First-principles data

We ran GGA-PBE on Ba2ScTaO6 in #25 and found that its calculated electronic band gap is 1.32 eV. In experiments on Ba2ScTaO6 (Fm-3m), the band gap is 4.66 eV (powder, diffuse reflectance).

When InAlO3 in #12 (at p = 2 GPa) is calculated with HSE06@PBE, the calculated electronic band gap is 4.11 eV.

We ran optB88-vdW on Lu2FeAl3 in #166 and found that its calculated electronic band gap is 0.00 eV.

When rutile MgF2 (-3.6% (001) biaxial strain) is calculated with GW (G₀W₀@LDA), the calculated electronic band gap is 12.02 eV. In the lab, unstrained MgF2 (P42/mnm) shows an optical gap of 11.8 eV (single crystal).